Formula & Symmetry & Case & Method & Remark & Result & measured \\
\hline
Ag3Sn & P-6m2 & - & WC & - & DOS near E_F (about ±0.2 eV) 0.270 states/eV per atom; average Fermi velocity 12.34 10⁵ m/s & - \\
HgBiO₂ (mercury bismuth oxide) & P6₃/mmc & - & PBEsol & - & DOS near E_F (about ±0.2 eV) 0.583 states/eV per atom & - \\
Sn₂WCrS₈ (tin tungsten chromium sulfide) & - & nanosheet, biaxially strained in plane by +4.5% & r2SCAN & doubtful: the average over energy may be far from the value at the Fermi level itself, and can even change the other way & DOS near E_F (about ±0.2 eV) 0.324 states/eV per atom & - \\
Cu₃Al₂ intermetallic & C2/m & +1% equibiaxial strain in (001) & RPBE & - & DOS near E_F (about ±0.2 eV) 0.206 states/eV per atom; ΔE vs. the undeformed cell 0.870 meV/atom; ⟨σ_∥⟩ (tension positive) 1.026 GPa & - \\
MnFePt6 & P4/mmm & on the lattice of MnFeNi6 & LDA & - & DOS near E_F (about ±0.2 eV) 1.117 states/eV per atom; maximum local spin moment 0.000 Bohr magnetons & - \\
Fe₃Sn intermetallic & P6₃/mmc & AFM, alternating (0001) planes & BLYP & - & DOS near E_F (about ±0.2 eV) 1.002 states/eV per atom; maximum local spin moment 2.234 Bohr magnetons; energy difference E − E(FM start) 182.8 meV per Fe atom & Fe3Sn (P63/mmc): ordered moment = 2.27 μB (single crystal, for Fe, 2 K, SQUID saturation magnetisation per Fe) \\
ordered W₀.₅Mo₀.₅N & Pmma & +1% uniaxial deformation along [010] & PBE & - & DOS near E_F (about ±0.2 eV) 0.431 states/eV per atom; ΔE vs. the undeformed cell 1.511 meV/atom; uniaxial normal stress (compression negative) 4.914 GPa & - \\
MnPtNi₆ intermetallic & P4/mmm & - & LDA & - & DOS near E_F (about ±0.2 eV) 1.584 states/eV per atom; spin polarization near E_F -42.14 %; maximum local spin moment 3.056 Bohr magnetons & - \\
ordered Sn₀.₂₅Si₀.₇₅ & C2 & - & r2SCAN+rVV10 & - & DOS near E_F (about ±0.2 eV) 0.125 states/eV per atom & - \\
manganese aluminium boride MAB phase & Cmmm & - & PBE & - & DOS near E_F (about ±0.2 eV) 0.436 states/eV per atom; spin polarization near E_F 31.93 %; maximum local spin moment 0.511 Bohr magnetons & ordered moment = 0.71 μB (for Mn, at 1.6 K, by neutron diffraction) \\
AgAl intermetallic & P-6m2 & uniaxial strain ∥ [0001]: +2.4%, transverse dimensions constant & PBEsol & - & DOS near E_F (about ±0.2 eV) 0.274 states/eV per atom; average Fermi velocity 9.733 10⁵ m/s; uniaxial normal stress (compression negative) 4.217 GPa & - \\
CsCl-type TiCo & - & - & r2SCAN & - & DOS near E_F (about ±0.2 eV) 0.547 states/eV per atom; average Fermi velocity 4.340 10⁵ m/s; spin polarization near E_F 65.93 %; maximum local spin moment 1.489 Bohr magnetons & - \\
SnZn3Te4 & P4/mmm & - & PBE & doubtful & DOS near E_F (about ±0.2 eV) 0.329 states/eV per atom & - \\
CoCu intermetallic & P-6m2 & - & PBEsol & - & DOS near E_F (about ±0.2 eV) 1.060 states/eV per atom; average Fermi velocity 3.017 10⁵ m/s; spin polarization near E_F -67.36 %; modulus of rigidity (Hill average) 72.49 GPa; E_VRH 193.2 GPa; elastic modulus C11 321.4 GPa & - \\
AgCuAl intermetallic & P3m1 & P = 9 GPa & PBEsol & - & DOS near E_F (about ±0.2 eV) 0.291 states/eV per atom; average Fermi velocity 9.156 10⁵ m/s & - \\
YPt₂SnP (yttrium platinum tin phosphide) & P4/nmm & - & PBEsol & - & DOS near E_F (about ±0.2 eV) 0.427 states/eV per atom & - \\